{"formula": "AlBa2Mg3", "sg": "R-3m, #166", "case": "neutral missing Al atom, 24-atom simulation cell", "xc": "GGA-PBEsol", "N(E) within ~0.4 eV of EF [states/eV per atom]": 0.846}
{"formula": "chalcopyrite copper aluminum telluride", "case": "Cu-site Ti, substituted fraction x = 1/8", "xc": "GGA-PBEsol", "energy of substitution [eV]": 1.4}
{"formula": "ordered In0.8Ga0.2As0.4Sb0.6 (1 0 0) surface", "sg": "Imm2, #44", "case": "8.9 Å thick film", "xc": "HSE06", "ionization energy [eV]": 5.0}
{"formula": "C4NbTa2W (1 1 0) surface", "sg": "P4mm, #99", "case": "11.1 Å thick film", "xc": "r²SCAN+SOC", "N(E) within ~0.2 eV of EF [states/eV per atom]": 0.394}
{"formula": "B4CaSc", "sg": "P6/mmm, #191", "xc": "GGA-PBEsol", "volume per atom [Å³/atom]": 11}
{"formula": "Pd2RuTa", "sg": "P4/mmm, #123", "case": "Ta-site Nb, substituted fraction x = 1/8", "xc": "vdW-DF3-opt1", "N(E) within ~0.4 eV of EF [states/eV per atom]": 0.673}
{"formula": "dicopper tin trisulfide", "sg": "Cmc2_1, #36", "xc": "r²SCAN+D3(BJ)", "remark": "doubtful: it includes the strain energy of another functional's geometry", "formation energy from the elements [eV atom⁻¹]": -0.5, "measured": "Cu2SnS3 (Cc): formation enthalpy = -264 kJ/mol, or -0.456 eV per atom (from its formation enthalpy from sulphides)"}
{"formula": "AlGaIn4P6", "sg": "P3m1, #156", "case": "neutral missing P atom (site 2 of 6), 48-site supercell, all Δμ = 0 relative to the elemental phases", "xc": "r²SCAN", "remark": "doubtful", "energy of formation [eV]": 2.7}